- Cu2InAlS4 (space group I-42m): HSE12s computed direct gap Eg,dir 2.071 eV
- tetragonal CdSr₂Se₂F₂ (space group P-4m2, tetragonal): LDA CBM effective mass 0.24 m_0
- orthorhombic Ti₃O (space group Cmcm, orthorhombic): PBEsol V/N 14.0 A^3/atom [measured: Ti3O (P-31c): volume = 13.72 Å³/atom (diffraction)]
- A15 PtNb₃ (space group Pm-3n, cubic): r2SCAN bulk modulus B0 218 GPa
- tetragonal ordered Cs₀.₂₅K₀.₂₅Rb₀.₅MgP (space group I4mm, tetragonal), +1% (100) biaxial strain: MACE-MPA-0+D3(BJ) (machine-learned potential) strain energy per atom 1.150 meV atom⁻¹, average of the two in-plane principal stresses (tension taken as positive) 0.703 GPa
- A15 SnV₃, uniaxial [110] strain of -1%: r2SCAN+rVV10 V/N 14.9 A^3/atom [measured: unstrained SnV3 (Pm-3n): volume = 15.35 Å³/atom (diffraction)]
- cubic ScLa₃S (space group Pm-3m, cubic): M06-SX V/N 35.3 A^3/atom
- ScRhNiLi (space group F-43m), on the lattice of ScRhNiZn: r2SCAN magnetic moment per atom 0.00 μB/atom
- RbZnSbCl6 (space group P312): PBEsol computed band gap 3.30 eV
- Sr3Ag2Zn (space group P2/m): rev-vdW-DF2 electronic density of states near the Fermi level (within about 0.4 eV) 0.760 states/eV per atom
- Hf3TiS8 (space group C2/m): AM05 V/N 20.7 A^3/atom
- trigonal Fe₂Si (space group P-3m1, trigonal), [0001]–[11-20] shear strain: +0.75%: HSE06 electronic density of states near the Fermi level (within about 0.2 eV) 0.385 states/eV per atom, spin polarization near the Fermi level -45.05 %, highest spin magnetic moment among all atomic sites 3.094 μB
- orthorhombic CdPb₂SSe₂ (space group Imm2, orthorhombic): PBEsol lowest zone-center optical phonon frequency (negative if imaginary) 12.88 cm^-1
- rhombohedral In₃ScZn₂O₈ (space group R-3m, rhombohedral): HSE06 ρ_calc 6.146 g cm⁻³, nearest-neighbor distance averaged over all atoms 2.066 Å, cell length a 6.296 Å, cell length c 15.30 Å, average In-site bond length (6 nearest neighbors) 2.171 Å
- monoclinic NaAsS₂ (space group Pm, monoclinic): PET-OMat-S (machine-learned potential) V/N 23.5 A^3/atom [measured: NaAsS2 (P21/c): volume = 23.00 Å³/atom (diffraction)]
- trigonal SnHf₂S₂Se₄ (space group P3m1, trigonal): LDA (remark: doubtful: it includes the strain energy of another functional's geometry) formation energy -1.08 eV atom⁻¹